Simulation summary

purple plague (AuAl2) in Fm-3m; r2SCAN; resistivity at 300 K 6.0 μΩ cm [experimental value: resistivity = 8 μΩ cm (295 K, quoted from Jan et al.)]
rock-salt ScP; r2SCAN; resistivity at 300 K 15.3 μΩ cm
hexagonal WC, at 2.5 gigapascals; r2SCAN; resistivity at 300 K 12.4 μΩ cm [experimental value: WC (WC type, P-6m2) at ambient pressure: resistivity = 19.2 μΩ cm]
fcc Al; PBEsol; resistivity at 300 K 2.3 μΩ cm [experimental value: resistivity = 2.6 μΩ cm (bulk)]
L12 ScPt₃, [001] axis strained uniaxially by +4.5%; r2SCAN; resistivity at 300 K 19.9 μΩ cm
rock-salt YS in Fm-3m, -1.6% biaxial strain in the (001) plane; PBEsol; resistivity at 300 K 16.9 μΩ cm
δ-AuSn in P6₃/mmc, (112̄0)-plane biaxial strain: +3%, cell clamped out of plane; PBEsol; resistivity at 300 K 12.6 μΩ cm [experimental value: unstrained AuSn (P63/mmc): resistivity = 8 μΩ cm (298 K)]
bcc Rb, (001)-plane biaxial strain: +1.6%, cell clamped out of plane; PBEsol; resistivity at 300 K 16.2 μΩ cm [experimental value: unstrained Rb (Im-3m): resistivity = 12.8 μΩ cm (polycrystal, 293 K, handbook value)]